Computed values

Crystal; Symmetry; System; Method; Remark; Result; expt.
Sr3PbBa2B2N6; I4mm; -; vdW-DF3-opt1; -; formation enthalpy -0.90 eV/atom; -
Mn3Ga2Al2; -; slab model of the (100) surface, film thickness ~8 Å, plane indexed on the ordered lattice; HSE06; -; net spin moment 1.43 μ_B/atom; -
Co3Cu4; Imm2; (010) surface, 8.9 Å film; PBEsol; -; E_surf 2.27 J/m²; -
SrMn2SiGe; Cmcm; -; optB86b-vdW; -; calculated band gap 0.00 eV; -
MnFeNi2(11-20); R3m; 3.7 Å slab; HSE06; doubtful: it includes the strain energy of another functional's geometry; E_surf 0.86 J/m²; -
Pb5Sn3Te8; Cmmm; Ge-for-Pb substitution (GePb) (site 3 of 3), substituted fraction x = 1/10; MACE-MPA-0 (machine-learned potential); doubtful: the cells may differ in a second way, such as a distortion that only some of them made, so their differences needn't come from the stated change; substitutional energy 0.78 eV; -
Y6Ag4AlGa; C2/m; -; PBEsol; -; "D(E) averaged from about 0.4 eV below to about 0.4 eV above E_F 0.848 states/eV per atom; Voigt–Reuss–Hill shear modulus 29.99 GPa; aggregate Young's modulus Y (VRH) 79.25 GPa; largest normal-mode wavenumber at the simulation cell's Brillouin-zone center 241.1 cm^-1; formation energy referenced to the P-3m1 phases of Y3Ag2Al and Y3Ag2Ga 0.322 meV atom⁻¹; Poisson's ratio (Voigt–Reuss–Hill average) 0.322"; -
CoPt3(1 1 0); Pmmm; 8.8 Å slab; PBEsol+SOC; -; net spin moment 0.70 μ_B/atom; -
FeB2; -; slab model of the (10-10) surface, roughly 10 Å in thickness, outermost Fe sites occupied by Co; r2SCAN; -; work function Φ 4.73 eV; -
LaYTe2O2; Aea2; -; SevenNet-0 (machine-learned potential); -; formation enthalpy -2.42 eV/atom; -
WPd2Ag; P4/mmm; neutral Pd vacancy (VPd), 32-atom cell, chemical potentials of the pure elements; r2SCAN+SOC; doubtful: it includes the strain energy of another functional's geometry; formation enthalpy 2.15 eV; -
Bi3Te4; R-3m; isolated sheet, 2-layer stack; r2SCAN+D4+SOC; doubtful; D(E) averaged from about 0.2 eV below to about 0.2 eV above E_F 0.367 states/eV per atom; -
HfPd4Al3(11-20); R-3m; 11.0 Å slab; PBEsol; -; work function Φ 4.48 eV; -
YWN3(0 1 0); Pmc21; 17.7 Å slab; TASK; -; electron affinity (EA) 2.62 eV; -
Ge3Se2Te; P21/m; As-for-Te substitution (AsTe), substituted fraction x = 1/8; AM05; -; calculated E_gap (HOMO-LUMO) 0.000 eV; -
Y2ScHf3Ir6; Immm; -; r2SCAN+SOC; -; cell volume per atom 18.0 Å^3/atom; -
MgHfN2; R-3m; (10-10) surface, 5.5 Å film; HSE06; -; calculated band gap 0.31 eV; -
Li4MoO5; P-1; Br substituting for O (site 2 of 5), 1 in 20; r2SCAN; -; net spin magnetic moment per cell 1 μB; -
Ti3Sb(1 1 1); Pm-3m; 4.7 Å slab; r2SCAN; -; work function Φ 4.14 eV; -
ilmenite CdSnO3; -; Hf-for-Sn substitution (HfSn), substituted fraction x = 1/8; PET-OMat-S (machine-learned potential); -; substitutional energy -5.29 eV; -
Pt2CuAl; P4/mmm; Ni-for-Al substitution (NiAl), substituted fraction x = 1/8; HSE06; -; D(E) averaged from about 0.4 eV below to about 0.4 eV above E_F 0.233 states/eV per atom; -
Mo3Cr13; Amm2; vanadium-for-Cr substitution (site 3 of 7), substituted fraction x = 1/26; LDA; -; D(E) averaged from about 0.4 eV below to about 0.4 eV above E_F 0.861 states/eV per atom; -
ordered Ga0.4Al0.6N(1 1 0); I4/mmm; 8.2 Å slab; HSE06; -; calculated band gap 2.91 eV; Ga0.4Al0.6N (alloy, wurtzite, P63mc): band gap 4.72 eV (film, 295 K, optical transmission)
NaGeSb; P63mc; Si-for-Sb substitution (SiSb), substituted fraction x = 1/8; mBJ; -; "calculated largest E_g near the Fermi energy 0.234 eV; calculated E_gap (HOMO-LUMO) 0.000 eV"; -